First-principles data

[DFT-r2SCAN] columbite CdTa₂O₆: atomic volume = 12 Å³ per atom
[r2SCAN+rVV10] 3R-MoSe₂ (space group R3m): atomic volume = 21 Å³ per atom
[r2SCANh] In₂Si₂O₇ (space group C2/m): atomic volume = 12 Å³ per atom; vs experimental value: volume 11.89 Å³/atom (300 K, diffraction)
[r2SCAN+rVV10] Hf₁₁N₁₂ (space group P-1): atomic volume = 12 Å³ per atom